## Hf2Ti2C3N (R-3m), (11-20) surface, 4.7 Å film
DFT (PBEsol) results
work function: 3.80 eV

## (010)-oriented LaBa2TaO6 surface (#12), slab thickness = 6.1 Å
DFT (PBEsol) results
electron affinity: 2.30 eV

## silver (#63)
DFT (PBE) results
lattice constant a: 2.935 Å
lattice constant b: 5.057 Å
lattice constant c: 4.812 Å
density: 10.03 g/cm³
mean distance to the nearest neighbour: 2.923 Å
mean distance from Ag to its 12 nearest neighbours: 2.934 Å
expt.: Ag (phase not stated): density 10.5 g/cm³ (293 K, cubic)

## KNa2AuO2 (Pnnm), neutral K vacancy, 24-atom cell
DFT (PBE) results
remark: doubtful
net spin moment of the cell: 1 μB

## Cd3SeTe2 (Imm2), (100) surface, 4.5 Å film
HSE06@PBE results
theoretical band gap: 2.71 eV

## InGaS2 (P3m1)
PET-MAD-S 1.6+D3(BJ) (machine-learned potential) results
elastic constant C44: 11.38 GPa

## α-quartz GeO2 (P3221), (0001) surface, 9.5 Å film
r2SCAN+D3(BJ) results
ionization energy: 8.67 eV

## rutile VO2 (P42/mnm), Bi substituting for V, 1 in 8
DFT (PBEsol) results
substitution energy: 4.79 eV

## LiAgTa2O6 (#146), neutral Ta-site vacancy (V(Ta)) (site 2 of 2), 40-atom supercell, referenced to the pure elements
PBE+rVV10L results
remark: doubtful: it includes the strain energy of another functional's geometry
formation energy: 13.21 eV

## (010)-oriented CsInTe3 surface (#14), slab thickness = 6.6 Å
PET-OMat-S (machine-learned potential) results
surface energy: 0.07 J/m2

## 2H-tantalum disulfide (#194), sheet, 2-layer
rVV10 results
work function: 6.08 eV
expt.: TaS2 (P63/mmc): work function 5.6 eV

## RbYOS (#25), Te atom occupying a S lattice site (Te(S)), 1 out of 8
MACE-MPA-0 (machine-learned potential) results
substitution energy: 1.21 eV

## sillimanite (Al2SiO5) (#62), N atom occupying an O lattice site (N(O)) (next to 1 Si), 1 out of 20
DFT (LDA) results
theoretical widest gap near the Fermi level: 3.798 eV
theoretical gap between filled and empty levels: 0.872 eV
expt.: undoped Al2SiO5 (Pnma): band gap 9.1 eV (single crystal, XPS valence edge plus core-level electron energy loss onset)

## Mg3Au (P63/mmc), (0001) surface, 12.8 Å film
DFT (PBE) results
surface energy: 0.87 J/m2

## (110)-oriented MgZnO2 surface (#123), slab thickness = 17.0 Å
DFT (LDA) results
ionization energy: 4.86 eV

## MoCo3 (#221)
DFT (PBE) results
theoretical band gap: 0.00 eV

## (100)-oriented Pb3STe2 surface (#139), slab thickness = 4.5 Å
DFT (LDA) results
theoretical band gap: 1.08 eV

## Sn3Si5 (P-43m), neutral Si vacancy (next to 4 Si), 32-atom cell, Sn-rich
DFT (PBE) results
formation energy: 3.67 eV

## Co2Al5 (#12)
DFT (PBE) results
volume: 13.4 Å³/atom
expt.: Co2Al5 (P63/mmc): volume 13.67 Å³/atom (diffraction)

## Ga3AlPAs3 (#6), neutral Ga-on-P antisite defect (Ga(P)), 32-atom supercell, referenced to the pure elements
PBE+D3(BJ) results
remark: doubtful: it includes the strain energy of another functional's geometry
formation energy: 2.64 eV

## Sn2SeTe (#166), neutral Sn-site vacancy (V(Sn)), 28-atom supercell, referenced to the pure elements
DFT (PBEsol) results
formation energy: 0.97 eV

## (11-20)-oriented 2H-copper indium oxide surface (#194), slab thickness = 8.3 Å
DFT (PBEsol) results
mean distance to the nearest neighbour: 1.892 Å
distance between the film's outermost nuclei: 6.590 Å
shortest distance between two atoms: 1.807 Å

## (100)-oriented NiAgIn4 surface (#97), slab thickness = 10.2 Å
DFT (PBE) results
density of states within about 0.2 eV of the Fermi level: 0.505 states/eV per atom

## SnSi2C3 (#44)
rev-vdW-DF2 results
theoretical widest gap near the Fermi level: 1.123 eV
theoretical gap between filled and empty levels: 1.123 eV

## (001)-oriented barite-type KO4Cl surface, slab thickness = 7.4 Å
DFT (PBE) results
theoretical smallest direct gap: 5.486 eV
expt.: bulk KO4Cl (Pnma): band gap 6.0 eV (approximate value)

## rock-salt GeC (Fm-3m)
WC results
density of states within about 0.2 eV of the Fermi level: 0.424 states/eV per atom
mean Fermi velocity: 7.171 10⁵ m/s

## HfMoNi2Si8 (#10)
DFT (PBE) results
theoretical band gap: 0.00 eV

## SnSi2Ge3 (#156), neutral Ge-on-Sn antisite defect (Ge(Sn)), 24-atom supercell, referenced to the pure elements
optB88-vdW results
remark: doubtful: it includes the strain energy of another functional's geometry
formation energy: -0.47 eV

## (001)-oriented LaMnSi2 surface (#63), slab thickness = 10.0 Å
DFT (PBEsol) results
mean distance to the nearest neighbour: 2.519 Å
distance between the film's outermost nuclei: 8.221 Å
shortest distance between two atoms: 2.307 Å

## MgC4H4O4 (#5), neutral O-site vacancy (V(O)) (site 1 of 2), 26-atom supercell, referenced to the pure elements
DFT (r2SCAN) results
remark: doubtful: it includes the strain energy of another functional's geometry
formation energy: 4.99 eV

## In3As2Sb (Pm), neutral As vacancy (site 4 of 4), 24-atom cell, from the pure elements
DFT (PBE) results
formation energy: 2.07 eV

## RuPd4AlI2 (#139), sheet, 1L
LDA (VWN) results
density of states within about 0.2 eV of the Fermi level: 0.863 states/eV per atom